Q: What does HSE give for gallium orthoniobate [C2/m]?
A: The lattice constant a is 12.50 Å, the lattice constant b is 3.779 Å, the lattice constant c is 6.611 Å, the density is 5.063 g/cm³, the mean distance to the nearest neighbour is 1.876 Å and the β of the conventional cell is 107.9 °.
In experiments on it, a = 12.66, b = 3.792, c = 6.615 Å (diffraction, on the paper's own axes).

Task: estimate the rigid-ion Morse (force field) result for Mg2SiO4 [P-3m1] (-2.25% uniaxial strain along [1-100], other dimensions held).
Answer: energy relative to the unstrained cell 2.877 meV/atom and uniaxial stress, positive in tension -3.969 GPa